Calculated properties

CdCl3Rb (space group #62), V_Cl defect, crystallographic site 4c, frac. coords. [0.33, 0.25, 0.5] by r2SCAN+rVV10 with HSE06 band edges -> ZPL energy for hole capture by the -1 charge state 3.29 eV, lattice relaxation energy for hole capture by the -1 charge state 1.32 eV, average vibrational quantum for hole capture by a center of charge -1 18 meV, S (Huang–Rhys, lower bound) for h⁺ capture at q = -1 71.8, classical NMP hole-capture barrier (initial charge state -1) 0.73 eV, vertical emission energy for radiative hole capture by the -1 state 1.97 eV
AgInSe3Zn (space group #8), V_In defect by HSE (remark: further charges may be stable) -> ε(+/−) − Ev 0.36 eV, Ec − ε(+/−) 0.59 eV, ε(−/2−) − Ev 0.61 eV, Ec − ε(−/2−) 0.34 eV
MnSb2O4 (space group P42/mbc) by r2SCAN+U -> calculated bandgap energy 1.89 eV [experimental value: band gap 2.65 eV (optical band gap)]
half-Heusler MgPtSb (space group F-43m), (100) surface, ending in half a plane of Pt over MgSb by r²SCAN -> surface energy per unit area 1.13 J/m2
FNa5Nd4O16Si4 (space group #82), S_F defect, optimal growth conditions for forming the defect by r2SCAN with HSE06 band edges (remark: further charges may be stable) -> formation energy (EF = Eg/2) 1.66 eV
Cr2Cs6O7(10-2) surface (space group #14), CsO termination above Cs by r2SCAN+U (remark: The ionisation energy lies outside the usual range, so it may be wrong) -> surface relaxation Δz of the outer O atoms (relative to the slab center, outward positive) -0.29 Å, surface relaxation Δz of the outer Cs atoms (relative to the slab center, outward positive) -0.02 Å
Ba4Au3Si20 (space group Pm-3n), (100) surface, ending in 2 Si over 4 Si by r²SCAN -> work function Φ 4.42 eV
Ca2Ni (space group #12) by r2SCAN+rVV10 -> shortest Ni–Ni distance 2.32 Å, shortest Ca–Ni bond length 2.85 Å
α-quartz O2Si (space group #154), V_O-C_O pair by HSE (remark: C_O–v_O(-2) has rearranged away from the named sites) -> binding energy for (C_O-V_O)[2−] formed from C_O[2−] + V_O[0] (positive if bound) 1.14 eV
hexagonal NdO4P(21-30) surface, O (out of NdPO6) termination above O, NdP (out of Nd2P2O2), O, 3 O (out of NdPO6), O, O, Nd2P2O (out of Nd2P2O2) and O, from the bulk band edges by r²SCAN (remark: 4f levels left out) -> ionization energy 7.80 eV
BiInSe5Sr2(100) surface (space group #36), BiInSe5Sr2 termination above BiInSe5Sr2 by r2SCAN+rVV10 -> surface relaxation Δz of the outer Sr atoms (relative to the slab center, outward positive) -0.34 Å, surface relaxation Δz of the outer Bi atoms (relative to the slab center, outward positive) -0.14 Å, surface relaxation Δz of the outer In atoms (relative to the slab center, outward positive) -0.20 Å
Al(OH)2I·2H2O(100) surface (space group #15), a half layer of H termination above H by r2SCAN+rVV10 -> occupied surface-state level above the bulk VBM 0.26 eV, depth of empty surface states below the conduction band minimum 0.14 eV, mean tensile surface stress (τ11 + τ22)/2 0.1 N/m
TeZn, migration of the F interstitial, -1 charge state by r²SCAN (remark: this method missed its lab check) -> Em (3D) 0.95 eV
Br9RbTi2 (space group #13), Br_i defect by r2SCAN+rVV10 with HSE06 band edges -> number of unpaired electrons (q = +1) 0.00, number of unpaired electrons (q = 0) 1, number of unpaired electrons (q = -1) 0.00
TaTe5(010) surface (space group #63), 2 Te termination above Te by r2SCAN+rVV10 -> surface relaxation Δz of the outer Te atoms (relative to the slab center, outward positive) 0.02 Å
AlO4Ta (space group #12), O_i defect by r2SCAN with HSE06 band edges (remark: further charges may be stable) -> ZPL energy for hole capture by the -2 charge state 2.94 eV, lattice relaxation energy for hole capture by the -2 charge state 1.32 eV, average vibrational quantum for hole capture by a center of charge -2 46 meV, S (Huang–Rhys, lower bound) for h⁺ capture at q = -2 28.6, classical NMP hole-capture barrier (initial charge state -2) 0.50 eV, vertical emission energy for radiative hole capture by the -2 state 1.62 eV